First-principles data

The (11-20) surface of Ni2SnSb (P-6m2, #187) (5.9 Å slab) was studied in r2SCAN meta-GGA, where its surface energy equals 1.24 J/m2.

A neutral Np-on-Al antisite defect (Np_Al) in NpAl2 (Fd-3m, #227) (supercell of 24 atoms) was studied in DFT (PBEsol), where its density of states within about 0.4 eV of the Fermi level equals 1.790 states/eV per atom, its spin polarisation near the Fermi level equals 41.13 %, its net spin moment of the cell equals 26.18 μB and its largest spin moment on one atom equals 3.582 μB.

Fe2P-type Pd2Ge was studied in optB86b-vdW, where its density of states within about 0.4 eV of the Fermi level equals 0.245 states/eV per atom.

Within DFT (PBEsol), a neutral Na vacancy in a sheet of Na2HfI6 (36-atom cell) is found to have a net spin moment of the cell of 1 μB and a largest spin moment on one atom of 0.075 μB.

Within GAM, a neutral Al-on-Hf antisite defect (Al_Hf) in YHfNi2Al4 (Amm2, #38) (supercell of 32 atoms) is found to have a density of states within about 0.4 eV of the Fermi level of 0.400 states/eV per atom.

Within r²SCAN+rVV10, an Au-on-Pd substitution (Au_Pd) in MnFe2Pd2Ni7 (P-4m2, #115) (1 in every 8 substituted) (remark: doubtful: it includes the strain energy of another functional's geometry) is found to have a substitution energy of 0.36 eV.

Within N12, the (110) surface of SnMoO4 (I41md) (4.7 Å film) (remark: not the ground state) is found to have a calculated smallest direct gap of 2.905 eV.

Within r2SCAN meta-GGA, a neutral H interstitial in TaW2B4 (Immm) (35-atom cell, from the pure elements) is found to have a defect formation energy of 1.79 eV.

HoCuS2 (Pnma) was studied in DFT (PBEsol) (remark: not the ground state), where its lattice constant a equals 13.34 Å, its lattice constant b equals 3.883 Å, its lattice constant c equals 6.127 Å, its density equals 6.125 g/cm³, its mean distance to the nearest neighbour equals 2.371 Å and its shortest distance between two atoms equals 2.261 Å. Experiment gives it a = 13.368, b = 3.966, c = 6.267 Å (diffraction, on the paper's own axes).

The (110) surface of BaPt2Sb2 (C2/m) (4.8 Å film) was studied in r2SCAN meta-GGA, where its work function equals 3.18 eV.

A neutral H interstitial (H_i) in Y5SbBi4 (Immm, #71) (supercell of 30 atoms) was studied in r2SCAN meta-GGA, where its density of states within about 0.4 eV of the Fermi level equals 0.176 states/eV per atom.

Within r2SCAN meta-GGA, a Te-on-As substitution (Te_As) (site 2 of 4) in Al3B3As4Sb2 (P3m1, #156) (1 in every 12 substituted) is found to have a lattice constant a of 3.847 Å, a lattice constant c of 19.08 Å, a mean distance from the doped site to its 4 nearest neighbours of 2.645 Å and a change in volume per atom of 1.753 %.

Within r²SCAN+rVV10+SOC, the (11-20) surface of ZnInF6 (R-3, #148) (13.2 Å slab) (remark: doubtful: it includes the strain energy of another functional's geometry) is found to have a surface energy of 0.72 J/m2.

Within r2SCAN meta-GGA, Pb3Sn2S4Se (I4mm, #107) is found to have a lattice constant a of 4.207 Å and a lattice constant c of 30.21 Å.

Within HISS, a thin film exposing the (110) face of MgMnRhPt (~9 Å thick, outermost Mg replaced by Li) (remark: doubtful) is found to have a work function of 3.93 eV.

Sr2CdPAs (Cmc21, #36) was studied in DFT (PBEsol), where its volume equals 27.2 Å³/atom.

Within DFT-LDA, the neutral S vacancy (V_S) in MoSSe (Pmma, #51) (24-atom cell, chemical potentials of the pure elements) (remark: doubtful: it includes the strain energy of another functional's geometry) is found to have a defect formation energy of 3.56 eV.

Within r²SCAN+rVV10, WMoSn (I4/mmm, #139) is found to have a volume of 18.5 Å³/atom.

Within HSE06 hybrid DFT, Cs2MgBr3Cl (Immm, #71) is found to have a mean distance from Br to its nearest neighbour of 2.690 Å.

BV2 (P-3m1, #164) was studied in r²SCAN-L, where its calculated band gap equals 0.00 eV.

Within DFT-LDA, Co substituting for Ni (5-fold site) in ScNi2Ge3 (Fmmm) (1 in 8) (remark: doubtful: it includes the strain energy of another functional's geometry) is found to have a substitution energy of 0.13 eV.

Within r²SCAN+rVV10, the (001) surface of CaNi4Ge6 (I-42m, #121) (4.4 Å slab) is found to have a calculated band gap of 0.00 eV.

Within HSE06 hybrid DFT, the (110) surface of Sn3GeSe4 (P2/c, #13) (10.5 Å slab) is found to have a calculated smallest direct gap of 0.911 eV.

Within HSE06 hybrid DFT, the (110) surface of Ag2O3 (Fdd2, #43) (16.2 Å slab) is found to have a calculated smallest direct gap of 0.951 eV.